{"formula": "RhCuAs", "sg": "F-43m", "xc": "AM05", "bulk modulus [GPa]": 164}
{"formula": "Mg2TiTaN4", "sg": "P2/m", "xc": "DFT-PBEsol", "resistivity at 300 K [μΩ cm]": 41}
{"formula": "orthorhombic LiC₂N₃", "sg": "Cmcm", "xc": "HSE06+D3", "density [g/cm³]": 1.794, "mean distance to the nearest neighbour [Å]": 1.352, "lattice constant a [Å]": 3.483, "lattice constant b [Å]": 5.581, "lattice constant c [Å]": 13.90, "mean distance from the Li site to its 2 nearest neighbours [Å]": 2.146}
{"formula": "In2Ga3P2As3", "sg": "Imm2", "case": "-1% biaxial strain in the (001) plane", "xc": "DFT-PBEsol", "lowest optical phonon at the zone centre (negative if imaginary) [cm⁻¹]": 47.16}
{"formula": "cubic NiLaSb", "sg": "F-43m", "xc": "DFT-HSE06", "calculated smallest direct gap [eV]": 1.462}
{"formula": "NaTl2GaF6", "sg": "P-3m1", "xc": "DFT-r2SCAN", "remark": "doubtful", "hole mass (harmonic mean over directions) [m_e]": 2.201}
{"formula": "YCuZn", "sg": "Cmcm", "case": "on the lattice of YPdZn", "xc": "DFT-PBEsol", "calculated band gap [eV]": 0.0}
{"formula": "Y4Si3Ge", "sg": "Cm", "xc": "DFT (LDA)", "remark": "doubtful: it includes the strain energy of another functional's geometry", "energy of formation [eV per atom]": -0.9}
{"formula": "monoclinic In₃AlSe₈", "sg": "Cm", "xc": "r2SCAN+D3(BJ)", "volume [Å³ per atom]": 25}
{"formula": "trigonal Zn₂LiNi₂Ca", "sg": "P-3m1", "xc": "DFT-PBEsol", "energy of formation [eV per atom]": -0.1}
{"formula": "tetragonal SnHg₂SiAs₄", "sg": "I-4", "case": "under biaxial strain of -1% in the (001) plane", "xc": "r2SCAN+rVV10", "volume [Å³ per atom]": 26}
{"formula": "orthorhombic PdNb₅", "sg": "Cmmm", "case": "under biaxial strain of -1% in the (010) plane", "xc": "PET-OMat-S (machine-learned potential)", "lowest optical phonon at the zone centre (negative if imaginary) [cm⁻¹]": 111.4}
{"formula": "tetragonal BiEr₂N₂", "sg": "I4/mmm", "xc": "SevenNet-l3i5 (machine-learned potential)", "energy of formation [eV per atom]": -0.9}
{"formula": "trigonal Nb₂V₂CN", "sg": "P3m1", "xc": "DFT-r2SCAN", "calculated band gap [eV]": 0.0}
{"formula": "trigonal ScCsGeBr₆", "sg": "P312", "case": "P = 2 GPa", "xc": "DFT-PBEsol", "volume [Å³ per atom]": 33}
{"formula": "monoclinic Rb₂I₂BrCl", "sg": "Cm", "xc": "B1WC", "calculated band gap [eV]": 3.0}
{"formula": "rhombohedral KRb₄H₅", "sg": "R-3m", "case": "under biaxial strain of -3% in the (0001) plane", "xc": "BEEF-vdW", "volume [Å³ per atom]": 26}
{"formula": "orthorhombic In₅P₄As", "sg": "Imm2", "xc": "DFT-r2SCAN", "lowest optical phonon at the zone centre (negative if imaginary) [cm⁻¹]": 51.42, "mean lattice thermal conductivity at 300 K [W/(m K)]": 38.29, "mean lattice thermal conductivity at 300 K with a single isotope of each element [W/(m K)]": 38.44}
{"formula": "trigonal Al₂VHf₃C₂", "sg": "P3m1", "xc": "DFT-r2SCAN", "remark": "without LO-TO splitting", "top optical phonon [cm⁻¹]": 621}
{"formula": "tetragonal silicon ditelluride", "sg": "I-42d", "case": "+1.6% uniaxial deformation along [001], cell otherwise fixed", "xc": "r2SCANh", "calculated smallest direct gap [eV]": 2.279}
{"formula": "rhombohedral PdRhBa₂", "sg": "R3m", "case": "+1.5% uniaxial strain parallel to [1-100]", "xc": "DFT-PBEsol", "remark": "without LO-TO splitting", "top optical phonon [cm⁻¹]": 216}
{"formula": "tetragonal Ga₂PSb", "sg": "P-4m2", "xc": "DFT-PBEsol", "volume [Å³ per atom]": 24}
{"formula": "ZnCdSn2P2As2", "sg": "C2", "xc": "DFT-HSE06", "mean distance from Cd to its 4 nearest neighbours [Å]": 2.602, "mean distance from Zn to its 4 nearest neighbours [Å]": 2.458}
{"formula": "tetragonal K₄IClBr₂", "sg": "I-4", "xc": "DFT-PBEsol", "static permittivity": 4}
{"formula": "Ba2IrCu", "sg": "R3m", "case": "-0.75% biaxial strain in the (0001) plane", "xc": "PET-OMAD-S (machine-learned potential)", "energy relative to the unstrained cell [meV/atom]": 1.087, "mean in-plane stress, positive in tension [GPa]": -0.684}
{"formula": "trigonal Al₂Ga₃InP₆", "sg": "P3m1", "xc": "DFT-PBEsol", "bulk modulus [GPa]": 81}
{"formula": "B2NP", "sg": "P-4m2", "xc": "vdW-DF3-opt2", "mean electron mass [electron masses]": 0.33}
{"formula": "tetragonal Zr₂Pr₂O₅S₂", "sg": "I4/mmm", "xc": "DFT-PBEsol", "density of states within about 0.4 eV of the Fermi level [states/eV per atom]": 1.032, "spin polarisation near the Fermi level [%]": 99.85, "largest spin moment on one atom [μB]": 1.921}
{"formula": "cubic dilithium oxide", "sg": "Fm-3m", "case": "under biaxial strain of +2.4% in the (110) plane", "xc": "AM05", "volume [Å³ per atom]": 9, "experiment": "unstrained Li2O (Fm-3m): volume = 8.19 Å³/atom (diffraction)"}
{"formula": "monoclinic Ta₂SrSO₅", "sg": "Cm", "xc": "DFT-r2SCAN", "static permittivity": 18}
{"formula": "tetragonal strontium hafnium oxide", "xc": "rMS-RPBEl", "volume [Å³ per atom]": 14}
{"formula": "trigonal Pb₂Cd₂STe₃", "sg": "P3m1", "xc": "DFT-r2SCAN", "remark": "without LO-TO splitting", "top optical phonon [cm⁻¹]": 250}